Calculated properties

According to WC, 3C-SiC (under uniaxial strain of +1.6% in the [110] direction) (remark: doubtful: differences from other cells or methods may come from unequal k-meshes, smearings or other settings) has an average electron effective mass of 0.30 m₀. Experiment gives unstrained SiC (zincblende, F-43m) an electron mass of 0.31 m_e.
At the PBE0 level, β-Li₃Sb shows a calculated bandgap energy of 1.94 eV. In the lab, it shows a band gap of 1.25 eV (β).
At the DFT (r2SCAN) level, Zr₂HfC₃ (I4/mmm) (cell parameters taken from HfTa₂C₃) shows a ρλ along the c-axis of 31.53 10⁻¹⁶ Ω m².
According to PET-OMat-S (machine-learned potential), wurtzite ZnSe (P6₃mc) has a lattice thermal conductivity at 300 K, averaged over x, y and z of 13.82 W/m-K, a basal-plane (⊥ c) lattice thermal conductivity at T = 300 K of 13.81 W/m-K, a c-axis κ_lat at 300 K of 13.83 W/m-K and a directionally averaged lattice thermal conductivity at 300 K without isotope scattering of 14.50 W/m-K. In experiments on ZnSe (F-43m), the thermal conductivity is 18 W/(m K) (polycrystal, CVD) and the thermal conductivity is 0.19 W/(cm K) (300 K, lattice part).
At the DFT (r2SCAN) level, Pd₂Si (Fm3̄m) shows a formation enthalpy of -0.63 eV per atom. Experiment gives Pd2Si (P-62m) a formation enthalpy of -240 kJ/mol (298 K).
According to PET-OMAD-S (machine-learned potential), WCaO₄ (I4₁/a) has a bulk modulus K of 82 GPa. In experiments on it, the bulk modulus is 74 GPa (scheelite, powder, ADXRD in diamond-anvil cell).
At the DFT (PBEsol) level, CaAl2Si2-type BaCd2As2 (P-3m1) (remark: without LO-TO splitting) shows a highest Γ-point phonon frequency of 165 cm-1.
According to PET-OMat-S (machine-learned potential), In₂PSb (R3̄m) has a bulk modulus K of 50 GPa.